formula, space group, system, theory, result, measured
olivine-type magnesium thioaluminate, -, -, Boltzmann equation in r²SCAN, "Wigner coherence term as a fraction of the total lattice thermal conductivity at 300 K (r2SCAN, Boltzmann transport) 8.00 %; anisotropy factor κ_lat(max)/κ_lat(min) at T = 300 K from the BTE with the r2SCAN meta-GGA 2.06; 300 K lattice thermal conductivity (LTC) in the lowest-κ direction from r2SCAN Boltzmann transport calculations 3.54 W/(m·K); mean phonon Γ/ω at 300 K (r2SCAN BTE) 1.40 %; κ_l,avg (300 K, phonon BTE, r2SCAN) 5.41 W/(m·K); average lattice thermal conductivity at 300 K for a grain size of 20 nm (r2SCAN) 2.48 W/(m·K)", -
SiAs₄Se₈, F4̄3m, -, G0W0@r²SCAN (with r²SCAN's spin-orbit coupling added), "theoretical direct QP gap (G₀W₀+SOC) 1.68 eV; theoretical E_g,dir − E_g (G0W0+SOC) 0.63 eV", -
strontium metaborate, Pbcn, -, DFT (r2SCAN), mass density 3.35 g/cm^3; decomposition energy ΔE_d (compound minus competing phases) 7 meV per atom; cohesive energy (E_coh) 6.56 eV per atom, -
lanthanum copper antimonide La₃Cu₃Sb₄, I4̄3d, -, DFT (r2SCAN), heat of formation -0.95 eV per atom, -
tantalum aluminum carbide Ta₄AlC₃, P6₃/mmc, -, DFT (r2SCAN), incompressibility 249 GPa, "bulk modulus 261 GPa (powder, anvil cell compression)"
scandium bismuth selenide Sc₄Bi₃Se, R3̄m, -, r²SCAN+rVV10, mass density 7.34 g/cm^3; decomposition energy ΔE_d (compound minus competing phases) 31 meV per atom; cohesive energy (E_coh) 4.46 eV per atom; DOS at E_F 0.28 per eV per atom, -
CuInSnS4, Imma, -, r²SCAN+rVV10, net magnetization 0.00 μB per atom, -
rhombohedral Sb2Te3, R-3m, -, "Meep, on r²SCAN+rVV10 with the gap of HSE06", WGP ER (λ = 193 nm) 11.0 dB; pass-axis transmittance of the wire grid at 193 nm 24 %, -
hexagonal sodium phosphide, -, -, DFT (r2SCAN), net magnetization 0.00 μB per atom, -
4H-strontium manganite, -, -, r²SCAN+U, net magnetization 0.00 μB per atom, -
calcium manganese oxide Ca₃MnO₄, C2/m, (311̄) surface, r²SCAN+U, ionization potential (IP) 3.47 eV, -
barium hafnium oxide Ba₄Hf₃O₁₀, I4/mmm, -, r²SCAN+rVV10, G 83 GPa; Young's modulus E 211 GPa, -